At the GGA-PBEsol level, Ti5Ge3 [P63/mcm] (-3% uniaxial strain along [0001]) shows a calculated band gap of 0.0 eV. When unstrained Ti5Ge3 (P63/mcm) is measured, the band gap is 0 eV (metallic, no gap). According to SevenNet-l3i5 (machine-learned potential), ZrTiSi2 [Pmc21] (+2.4% biaxial strain in the (001) plane, other dimensions held) has a strain energy of 18.52 meV per atom and a mean in-plane stress σ$_{∥}$ (positive = tensile) of 7.039 GPa. According to HSE03, ScAlO3 [R3c] has a calculated minimum direct energy gap of 6.542 eV. At the GGA-PBEsol level, CSi$_{2}$N$_{4}$ [P2$_{1}$/m, #11] shows a mean distance d$_{avg}$ of the 4 nearest atoms from the C site of 1.525 Å. At the PET-OMAD-S (machine-learned potential) level, ordered Ca$_{0.2}$Sr$_{0.8}$ [R$\bar{3}$m, #166] shows a volume per atom of 49 Å³ per atom. According to DFT-LDA, Mn$_{3}$CoNi$_{4}$ [Cmmm, #65] has a total magnetic moment per atom of 1.8 μ_B/atom. According to PBE+rVV10L, HfTaNb$_{2}$N$_{4}$ [P3m1, #156] (P3m1 ordered phase, 10% dissimilar pairs) (remark: doubtful: the average over energy may be far from the value at the Fermi level itself, and can even change the other way) has a near-Fermi-level density of states (DOS, window half-width ≈ 0.4 eV) of 0.261 states/eV per atom. According to Stillinger-Weber (force field), HgTe [P6$_{3}$mc, #186] has a volume per atom of 34 Å³ per atom. Experimentally, HgTe (F-43m) has a volume of 33.70 Å³/atom (diffraction).